## Li$_2$S$_2$SeSi in Cc
r²SCAN results
ΔH$_f$: -1.16 eV atom⁻¹

## AlCNbZr in P$\bar{6}$m2
PET-MAD-S 1.6 (machine-learned potential) results
ΔH$_f$: -0.69 eV atom⁻¹

## Ta2N in P-31m
PBEsol results
ΔH$_f$: -1.05 eV atom⁻¹
observed: formation enthalpy -270.7 kJ/mol (298.15 K, combustion bomb calorimetry)

## CaMgSb in I4/mmm
MS-PBEl results
ΔH$_f$: -0.73 eV atom⁻¹